Calculated properties

r²SCAN run on Cu4Sr3As4 (Immm) finished: density = 6.24 g/cm³, energy above competing phases = 89 meV/atom, cohesive energy = 3.65 eV/atom, states at Fermi level = 0.14 per eV per atom
crystal optics for second-harmonic generation (r2SCAN's bands, shifted to HSE06's gap) run on Ga2BaSiSe6 (P1), wavelength: 2090 finished: walk-off of the best phase-matched direction at 2090 nm = 1.4 degrees, birefringence at 2090 nm = 0.078, shortest phase-matched harmonic = 676 nm
r²SCAN run on Ru4Ti3Si (R-3m), (10-11)-oriented surface finished: surface energy = 3.0 J/m²
GGA-PBEsol run on Co4KSb12 (Im-3), (110)-oriented surface, treated as non-magnetic finished: surface energy = 0.9 J/m²
r2SCAN's bands fitted to HSE06's (with spin-orbit coupling) run on Zn2SiO4-III (Pnma), temperature: 900, bands: hse06, doping: 19 finished: band gap of the bands used, in HSE06 with spin-orbit coupling, negative for an overlap = 4.66 eV
r²SCAN run on Ag2Mg10Ba (Fmmm), (100)-oriented surface finished: surface energy = 0.8 J/m²
r²SCAN run on Nb7Ba8O24 (P-3m1) finished: formation energy = -3.2 eV per atom
r2SCAN+rVV10 run on Sn2Be2As3P (C2), (210)-oriented surface finished: surface energy = 1.1 J/m²
HSE run on GaKTe (Imma) finished: net magnetic moment = 0.0 μB per atom
r2SCANh run on Ga2Se3 (I41md) finished: net magnetic moment = 0.0 μB per atom
r²SCAN run on Bi3In5 (I4/mcm) finished: net magnetic moment = 0.0 μB per atom
HSE run on Ga4HgSb4Te (R3m) finished: volume = 30 Å³ per atom
the Boltzmann equation for a metal (on r2SCAN's electron-phonon coupling, with PBEsol's spin-orbit correction) run on Hf2Zr2N3 (C2/m) finished: mean free path of electrons at 300 K in r2SCAN, with any correction for spin-orbit coupling = 5.0 nm, phonon-limited resistivity at 300 K in r2SCAN, with any correction for spin-orbit coupling = 33.37 μΩ cm, resistivity at 300 K of a square wire 8 nm wide in r2SCAN, with any correction for spin-orbit coupling = 38.2 μΩ cm, Drude lifetime of the electrons at 300 K in r2SCAN, with any correction for spin-orbit coupling = 8.9 fs, ratio of the highest to the lowest resistivity by direction = 1.62, phonon-limited resistivity at 300 K along the best direction = 25.68 μΩ cm
GGA-PBEsol run on TbCu2In (Fm-3m), (211) surface finished: surface energy = 1.4 J/m²
r2SCANh run on scheelite-type lead molybdate finished: computed least direct gap = 3.87 eV, computed band gap with spin-orbit coupling = 3.57 eV, density = 6.82 g/cm³, energy above competing phases = -86 meV/atom [measured: density 7 g/cm³ (wulfenite)]
r²SCAN run on Cu6Sr2P5 (I4/mmm) finished: shear modulus = 57 GPa, Young's modulus = 143 GPa
r²SCAN run on uranyl divanadate (U2V2O11) (P21/c) finished: bulk modulus = 41 GPa
r²SCAN run on Zr10C9 (C2/c) finished: mean ε2 of the transitions between bands from 800 to 2500 nm = 25.0, mean absorption of a small sphere in water from 700 to 1350 nm = 6.3 μm² per μm³, mean absorption of a small sphere in water from 400 to 700 nm = 15.2 μm² per μm³
r2SCANh run on Bi2Ba2O2Te3 (C2/m) finished: computed band gap = 1.9 eV
r2SCAN+rVV10, for one domain at 0 K run on Mg4Te3Se (P-4m2) finished: size of the longitudinal piezoelectric coefficient d along c = 0.0 pC/N
r2SCAN+U run on ZnV3O7 (Pnma) finished: formation energy = -2.3 eV per atom
GGA-PBEsol run on ε-iron monosilicide finished: bulk modulus = 239 GPa [measured: bulk modulus 184.7 GPa (B20, powder, 300 K, X-ray diffraction in diamond anvil cell)]
r²SCAN run on PtCuO2 (Pmmm) finished: formation energy = -0.6 eV per atom
r²SCAN run on Hf3Sc2Ge4 (P21/c) finished: Young's modulus = 171 GPa
r²SCAN run on ReTaHf (Imma) finished: width of the hyperbolic range of photon energy = 0.00 eV, chroma C* = 1, lightness L* = 81.9, redness a* = -1, yellowness b* = -1, least plasma energy over polarisations = 3.89 eV
r²SCAN run on Zr5Tm (P-62m) finished: bulk modulus = 85 GPa
r²SCAN run on CaCu4P2 (P42/mnm), (201) surface finished: surface energy = 1.1 J/m²
Boltzmann equation in the hybrid HSE06 run on α-strontium germanate finished: share of the lattice thermal conductivity that is tunnelling between modes at 300 K by the Boltzmann equation in HSE06 = 24.42 %, ratio of the lattice thermal conductivity in HSE06 at 300 K in the best direction to that in the worst = 1.45, lattice thermal conductivity in HSE06 at 300 K in the worst direction = 1.42 W/(m K), mean width of the phonons, as a share of their frequency, in HSE06 at 300 K = 5.0 %, mean lattice thermal conductivity at 300 K by the Boltzmann equation in HSE06 = 1.65 W/(m K)
r2SCAN+rVV10 run on ilmenite sodium bismuthate (R-3) finished: formation energy = -1.3 eV per atom
r²SCAN run on Ga3Co2Ca (Cmcm) finished: volume = 16 Å³ per atom
r²SCAN run on Cd2Sn3O8 (C2/m) finished: formation energy = -1.7 eV per atom
HSE run on SnMnCaO4 (Pmc21) finished: computed band gap = 3.1 eV